- Ga6AsP5 (C222), +1.6% uniaxial strain along [010]: r²SCANh computed band gap 2.17 eV
- AlBAs2 (No. 160): LDA (remark: doubtful: it includes the strain energy of another functional's geometry) energy of formation -0.05 eV/atom
- ZnCu7 (Fm-3m): HSE06 (remark: doubtful: it includes the strain energy of another functional's geometry) energy of formation -0.03 eV/atom
- epsilon-TaN (No. 189), under uniaxial strain of +3% in the [1-100] direction: r2SCAN mean transverse strain -0.734 %
- ZrPdSi (No. 189): WC (remark: doubtful: it includes the strain energy of another functional's geometry) energy relative to the Pnma structure 48.83 meV/atom
- Ta7W (Cmmm), +2% uniaxial strain along [100]: r2SCAN volume 17.9 Å³/atom
- RuCoPbO6 (No. 149): LDA density of states within about 0.2 eV of the Fermi level 0.699 states/eV per atom, largest spin moment on one atom 0.007 μB
- TiIrGa5 (P4/mmm): PET-OMat-S (machine-learned potential) (remark: without LO-TO splitting) top optical phonon 240 cm-1
- NbW4Mo2 (No. 8), +3% biaxial strain parallel to (001): r2SCAN volume 16.7 Å³/atom
- Ba4Sb2S (No. 139): PBEsol volume 42.0 Å³/atom
- SrScAg2Ga2 (No. 164), under uniaxial strain of +2.25% in the [0001] direction: SevenNet-0 (machine-learned potential) energy relative to the unstrained cell 1.520 meV/atom, uniaxial stress, positive in tension 0.926 GPa
- cubic NbC: r2SCAN volume 11.2 Å³/atom; vs experiment: volume 11.16 Å³/atom (diffraction)
- Ru2NiGe2 (No. 107): RPA@r²SCAN energy of formation -0.10 eV/atom
- K2SrPbI6 (Fm-3m), on the lattice of K2CaPbI6: r2SCAN hole mass (harmonic mean over directions) 0.780 m_e
- Ti4NbC3N2 (No. 166): r2SCAN volume 10.1 Å³/atom
- Mo5Ge3 (I4/mcm), at 4 GPa: vdW-DF-C09 density of states within about 0.4 eV of the Fermi level 0.670 states/eV per atom
- Hf2SnGeO8 (No. 65), lattice fixed to that of Hf2TiGeO8: HSE06 computed band gap 4.01 eV
- AsOFCl2 (No. 14), P = 1 GPa: mBJ computed band gap 4.58 eV
- La2Sb2O4I3Br (No. 107): evGW0@PBEsol computed band gap 2.21 eV
- CrHfF6 (No. 139): N12 (remark: doubtful) mean electron mass 1.58 m_e
- C8H12O4 (No. 2), P = 6 GPa: optB88-vdW hole mass (harmonic mean over directions) 2.086 m_e
- Rh5Pt (P4/mmm): PBEsol density 14.28 g/cm³, mean distance to the nearest neighbour 2.663 Å, lattice constant a 2.688 Å, lattice constant c 11.43 Å, mean distance from the Pt site to its 12 nearest neighbours 2.723 Å
- Li3AuI4 (No. 38): PBEsol transverse speed of sound in a polycrystal 1.044 km/s, elastic Debye temperature 110.8 K
- Mg2PdO3 (No. 71): vdW-DF volume 10.9 Å³/atom